Computed values

Crystal & Symmetry & Case & Method & Remark & Result & experimental value \\
\hline
V₃Se₄ & P1̄ & uniaxial strain ε = -1.5% along [001] & DFT-r2SCAN & doubtful: it relaxed to a cell whose proportions differ from the given one's by over 8% & net magnetic moment 0.57 μB per atom & - \\
AlPGeS & P3m1 & - & r²SCAN+D3(BJ) & - & volume 21.8 Å³ per atom & - \\
bismuth monotelluride & Fm3̄m & +0.75% biaxial strain parallel to (001) & WC & - & calculated band gap 0.00 eV & - \\
Ag₂P₂S₇ & C2/m & - & TPSS & - & density of states within about 0.4 eV of the Fermi level 0.532 states/eV per atom & - \\
ScMnPd₂ & P4/mmm & - & DFT (LDA) & - & net magnetic moment 0.94 μB per atom & - \\
URuGa₅ & P4/mmm & - & DFT-r2SCAN & not the ground state & density of states within about 0.2 eV of the Fermi level 0.591 states/eV per atom; spin polarisation near the Fermi level 30.12 % & - \\
V₂Ni₅Pd₅ & Pmmm & - & DFT-r2SCAN & - & reflectance at 589 nm 71.80 %; refractive index at 589 nm 3.135; extinction coefficient at 589 nm 5.232; refractive index at 193 nm 1.076; extinction coefficient at 193 nm 1.967 & - \\
Zr₂InN & P6₃/mmc & uniaxially strained by +1% along [0001], zero transverse strain & DFT-HSE06 & - & calculated band gap 0.00 eV & - \\
In₂CoSn & F4̄3m & - & SevenNet-0 (machine-learned potential) & - & lowest optical phonon at the zone centre (negative if imaginary) -83.19 cm⁻¹ & - \\
calcite-type indium borate & R3̄c & uniaxial strain ε = +2% along [11̄00] & PET-OMat-S (machine-learned potential) & - & volume 11.0 Å³ per atom & unstrained InBO3 (R-3c): volume = 10.36 Å³/atom (296 K, diffraction) \\
CeNi & Cmcm & uniaxially strained by +1% along [010], zero transverse strain & HISS & - & calculated band gap 0.00 eV & unstrained CeNi (Cmcm): band gap = 0 eV (a metal, no gap) \\
CdCu₆In & P6̄m2 & - & PET-OMat-S (machine-learned potential) & - & lowest optical phonon at the zone centre (negative if imaginary) 54.39 cm⁻¹ & - \\